Calculated properties

* Ga3Rh2Sr in Cmcm: r2SCAN calculated band-gap energy 0.00 eV
* Sn3Pt2IrY3 in P-62m: r2SCAN calculated band-gap energy 0.00 eV
* Cs2PtCl4F2 in I4/mmm: HSE06 calculated band-gap energy 3.20 eV
* NiMoCaP2 in I-4m2: r2SCAN calculated band-gap energy 0.00 eV
* LiPb2BiO4 in Pmmn: r²SCAN+rVV10 calculated band-gap energy 2.08 eV
* Zr4AcLa3O14 in R-3m: HSE06 calculated band-gap energy 5.65 eV
* Np2Tl3RbSe6 in C2/m: HSE06 calculated band-gap energy 1.03 eV
* FeZr2Ge2 in C2/m: r2SCAN calculated band-gap energy 0.00 eV
* Ga3Sc2La in P4/mmm: r2SCAN calculated band-gap energy 0.00 eV
* HfNa6F12 in P-1: HSE06 calculated band-gap energy 2.10 eV
* Sc4CSb2N in P-3m1: r2SCAN calculated band-gap energy 0.00 eV
* Na2Ba3C4N8 in P2_1/c: HSE06 calculated band-gap energy 4.57 eV
* KAmO5C in P6_3/mmc: HSE06 calculated band-gap energy 2.40 eV
* CrGaInF6 in C2: HSE06 calculated band-gap energy 3.70 eV
* C15H15NO3 in P2_1: HSE06 calculated band-gap energy 5.12 eV
* Am4YO9 in Imm2: HSE06 calculated band-gap energy 0.00 eV
* KHoBeF6 in P21/m: HSE06 (remark: 4f levels left out) calculated band-gap energy 9.86 eV
* Bi2OS2 in C2/m: HSE06 calculated band-gap energy 2.03 eV; vs observed: Bi2OS2 (tetragonal layered, CeOBiS2 type, P4/nmm): band gap = 0.99 eV (powder, diffuse reflectance)
* Ac3PN5 in I4/mcm: HSE06 calculated band-gap energy 0.00 eV
* AmLi5O5 in C2/m: HSE06 calculated band-gap energy 3.13 eV
* Sn2Al3CuCa3 in P-62m: r2SCAN calculated band-gap energy 0.00 eV
* Ho2UN4 in Pbam: r2SCAN (remark: 4f levels left out) calculated band-gap energy 1.24 eV
* KRb4CsSb2 in P-6m2: HSE06 calculated band-gap energy 0.46 eV
* Na2SiP2 in Ibam: HSE06 calculated band-gap energy 1.57 eV
* manganese metavanadate in C2/m: HSE06 calculated band-gap energy 2.57 eV; vs observed: band gap = 1.31 eV (powder, diffuse reflectance)
* VBeSi2O6 in C2/c: r²SCAN+U calculated band-gap energy 3.03 eV
* CuAuO2 in P63/mmc: HSE06 calculated band-gap energy 0.00 eV
* GaMnCs2S4 in Fddd: HSE06 calculated band-gap energy 1.11 eV
* manganese(III) chloride in P-1: r²SCAN+U+rVV10 calculated band-gap energy 1.11 eV
* nickelbischofite (NiCl2·6H2O): r²SCAN+U+rVV10 calculated band-gap energy 4.30 eV
* V2ThSrO8 in I-4m2: HSE06 calculated band-gap energy 4.58 eV
* Rb2MgPa2Te6 in C2/m: HSE06 calculated band-gap energy 2.21 eV